Simulation summary

Pa$_{3}$Rh$_{3}$Sb$_{4}$ [I$\bar{4}$3d], start: r²SCAN
functional: GW (G₀W₀@r2SCAN)
calculated band gap: 0.84 eV

Li2Ti6Zn [I4/mmm]
functional: r2SCAN+rVV10
formation energy from the elements: 0.08 eV per atom

Li$_{2}$PdH$_{4}$ [I4/mmm]
functional: DFT (PBEsol)
rigidity modulus: 38 GPa
Young's modulus (Y): 95 GPa

ζ-V$_{2}$O$_{5}$, temperature: 300
functional: Boltzmann equation in r2SCAN
orientation-averaged phonon thermal conductivity at 300 K from r²SCAN Boltzmann transport calculations: 4.91 W/m·K
smallest principal value of the lattice thermal conductivity tensor at 300 K from the Boltzmann transport equation with r²SCAN: 2.54 W/m·K
max/min LTC anisotropy at 300 K (DFT-r2SCAN + BTE): 3.18
r2SCAN average phonon linewidth-to-frequency ratio at 300 K: 2.6 %
relative coherence contribution to the lattice thermal conductivity at 300 K (r2SCAN): 11 %
lab value: V2O5 (Pmmn): thermal conductivity 4.4 W/(m K) (298 K)

BaAu$_{2}$ (10$\bar{1}$1) [P6/mmm]
functional: DFT (r2SCAN)
work function: 2.83 eV

NbV [Fd$\bar{3}$m]
functional: r2SCAN+D4
V/N: 16.0 A^3/atom

LiInP$_{2}$ [P$\bar{4}$2$_{1}$m]
functional: ensemble Monte Carlo (on r2SCAN's valleys corrected by HSE06)
drift velocity of electrons in an electric field of 100 kV/cm: 0.88 10⁷ cm/s

Ba3Ta2O5N2 [Cmc21], gap: own, wavelength: 589, thickness: 500
functional: r2SCAN with independent particles and r2SCANh's gap, at long wavelengths
index of refraction n(λ → ∞) at the independent-particle level: 2.30
independent-particle birefringence Δn in the long-wavelength limit: 0.208

Si28B4C31 [P-43m]
functional: DFT (r2SCAN)
rigidity modulus: 191 GPa
Young's modulus (Y): 445 GPa

RuSi [F$\bar{4}$3m]
functional: HSE06+D3
calculated band gap: 0.63 eV
lab value: RuSi (P213): band gap 0.26 eV (electrical transport)

Rb4Bi4O11F [Pmmm]
functional: a learned potential, on a structure that the potential relaxed and DFT didn't
mean atomic volume of the structure optimised with a machine-learned potential and not with DFT: 15.05 A^3/atom
MLIP formation energy (MLIP-relaxed structure, no DFT relaxation): -1.265 eV per atom
ML-potential decomposition energy (negative if stable, structure relaxed by the potential and not by DFT): 108 meV per atom

K$_{3}$(O$_{2}$)I [P4/mmm]
functional: HSEsol
calculated direct band gap: 3.21 eV
ρ: 2.88 g/cc
energy above the convex hull of competing phases: 68 meV per atom